DFT results

CeCoIn5 [P4/mmm] was studied in revTPSS, where its total magnetic moment per atom equals 0.11 μ_B/atom. Within revPBE, perovskite RbMnF3 [Pm-3m] (remark: in its own antiferromagnetic order) is found to have a total magnetic moment per atom of 0.00 μ_B/atom. Within r²SCAN0, NaCl-type cerium monosulfide (remark: in its own antiferromagnetic order) is found to have a total magnetic moment per atom of 0.00 μ_B/atom. Within MS2, gamma′-trinickel aluminide is found to have a total magnetic moment per atom of 0.25 μ_B/atom. In the lab, it shows a net moment of 0.0563 μB/atom (at a low temperature). LaV2Al20 [Fd-3m] was studied in revPBE+D3, where its total magnetic moment per atom equals 0.00 μ_B/atom. Ti3GeC2 MAX phase was studied in revPBE+D3, where its total magnetic moment per atom equals 0.00 μ_B/atom. Fe2VSn [Fm-3m] was studied in revPBE+D3 (remark: in its own antiferromagnetic order), where its total magnetic moment per atom equals 0.00 μ_B/atom. cubanite (CuFe2S3) was studied in OFR2 (remark: in its own antiferromagnetic order), where its total magnetic moment per atom equals 0.00 μ_B/atom.